Simulation summary

Q: What does revPBE give for trigonal Te?
A: The lowest optical phonon frequency at Γ (imaginary shown as negative) is 79.56 cm⁻¹.

Q: What does PBE+D3(BJ) give for Al2NP (No. 160) (strained +1.12% in shear between [0001] and [1-100])?
A: The lowest optical phonon frequency at Γ (imaginary shown as negative) is 148.5 cm⁻¹.

Q: What does DFT-r2SCAN give for CaHfV2O8 (No. 119)?
A: The max. atomic spin moment ms is 0.000 μ_B.

Q: What does DFT-PBE give for Sc2VS4Cl2 (No. 139)?
A: The calculated Eg is 0.3 eV.

Task: estimate the DFT-r2SCAN result for Ba2Cu3O4Cl2 (I4/mmm) (remark: doubtful: it includes the strain energy of another functional's geometry).
Answer: ΔEf -1.7 eV per atom

Q: What does AM05 give for BaFe2S4 (I4/m)?
A: The average volume per atom is 20 Å³/atom.

Task: estimate the HSE06@PBE result for GaAl3N4 (No. 156).
Answer: calculated Eg (direct) 4.707 eV
When Al0.75Ga0.25N (alloy, wurtzite, P63mc) is measured, the band gap is 5.25 eV (film, 300 K, deep-UV photoluminescence).

Task: estimate the DFT-PBE result for a sheet of WSe2.
Answer: electron affinity (EA) 3.5 eV

Task: estimate the DFT (LDA) result for In2TeS (No. 11).
Answer: average volume per atom 27 Å³/atom

Task: estimate the DFT-PBE result for WAlN2 (No. 156) (biaxial ε∥ = +2.4%, (0001) plane).
Answer: near-Fermi-level density of states (DOS, window half-width ≈ 0.2 eV) 0.715 states/eV per atom and avg. Fermi velocity vF 2.348 10⁵ m/s

Task: estimate the SevenNet-l3i5 (machine-learned potential) result for ScCu2GaO4 (No. 164).
Answer: average volume per atom 12 Å³/atom

Task: estimate the DFT-PBEsol result for YSi2NbO8 (I-4m2).
Answer: direction-averaged hole mass mh (harmonic mean) 2.421 m_0

Task: estimate the MACE-MPA-0 (machine-learned potential) result for AgScO2 (No. 160).
Answer: average volume per atom 14 Å³/atom

Q: What does DFT-PBEsol give for Sc2InGaN4 (No. 11) (biaxial ε∥ = -0.8%, (001) plane)?
A: The first-shell In bond distance (max.) is 2.312 angstrom and the (001) out-of-plane strain is 0.407 %.

Task: estimate the DFT-PBEsol result for rock-salt NaBr (No. 225) (under an applied pressure of 4.5 GPa).
Answer: average electron effective mass 0.29 m_0

Task: estimate the DFT-PBE result for SnPb2SiGe4 (No. 38) (biaxial ε∥ = +1.5%, (010) plane).
Answer: strain energy Es 3.676 meV/atom and mean biaxial stress (tension positive) 1.300 GPa

Task: estimate the PW91 result for IrCu (No. 123) (remark: without LO-TO splitting).
Answer: highest Γ-point phonon frequency 247 cm⁻¹

Q: What does LAK give for YAl2Si2 (No. 164)?
A: The near-Fermi-level density of states (DOS, window half-width ≈ 0.2 eV) is 0.304 states/eV per atom.

Task: estimate the PBE+D3(BJ) result for MgSn7O8 (I4mm).
Answer: average volume per atom 17 Å³/atom

Q: What does HSE06@PBE give for In3GaO6 (No. 146)?
A: The calculated Eg is 2.6 eV.

Q: What does HSE06@PBE give for Mg2CdWO6 (No. 44)?
A: The calculated Eg is 3.4 eV.

Task: estimate the PET-OMat-S+D3(BJ) (machine-learned potential) result for Cd2OS (P3m1).
Answer: average volume per atom 21 Å³/atom

Task: estimate the MACE-MPA-0 (machine-learned potential) result for CdZnSe2 (P3m1).
Answer: average volume per atom 27 Å³/atom

Q: What does DFT-PBEsol give for AgCuO (Cmme) (+1% uniaxial strain along [001])?
A: The lowest optical phonon frequency at Γ (imaginary shown as negative) is 33.81 cm⁻¹.

Task: estimate the DFT-PBEsol result for WCu (No. 221).
Answer: average volume per atom 14 Å³/atom

Q: What does DFT-PBEsol give for InZnAs (No. 216) (constrained to the LiZnAs lattice)?
A: The average nearest-neighbour interatomic distance is 2.547 angstrom and the mean distance d_avg of the 4 nearest atoms from the In site is 2.547 angstrom.

Task: estimate the PET-OMAD-S (machine-learned potential) result for Nb3CN2 (No. 12).
Answer: ΔEf -1.0 eV per atom

Q: What does PET-OMat-S (machine-learned potential) give for GaAlAs2 (C2)?
A: The average volume per atom is 24 Å³/atom.

Task: estimate the DFT-r2SCAN result for T-La2CuO4 (I4/mmm) (+2% uniaxial strain along [001]).
Answer: average transverse strain -0.557 %

Q: What does DFT-PBEsol give for GeSi7C8 (No. 8)?
A: The average volume per atom is 11 Å³/atom.

Task: estimate the DFT-PBE result for Ta3Nb3Si2 (No. 155).
Answer: ΔEf -0.3 eV per atom

Q: What does PET-MAD-S 1.6 (machine-learned potential) give for Al3GaP4 (No. 8) (uniaxial [010] strain of +2.4%)?
A: The strain energy Es is 4.527 meV/atom and the uniaxial stress σ (positive in tension) is 2.958 GPa.